Band gap: calculated and measured

YAG (Y3Al5O12)
- calculated, PBE0: 7.05 eV
- calculated, r2SCAN meta-GGA: 5.10 eV
- calculated, DFT (PBEsol): 4.51 eV
- lab: 6.9 eV (optical gap, 295 K, host exciton peak)
- lab: 6.6 eV (garnet)
- lab: 6.5 eV (garnet, 298 K)

CeRhSn (P-62m)
- calculated, r2SCAN meta-GGA: 0.00 eV
- lab: 0 eV (ZrNiAl type, a metal, no gap)

Ba2Mo15Se19 (R-3c)
- calculated, r2SCAN meta-GGA: 0.00 eV
- calculated, HSE06 hybrid DFT: 0.00 eV
- lab: 0 eV (rhombohedral In2Mo15Se19 type, a metal, no gap)

RbEuAsS3 (P21/c)
- calculated, HSE06 hybrid DFT: 2.06 eV
- calculated, r²SCAN+rVV10: 0.46 eV
- lab: 2.0 eV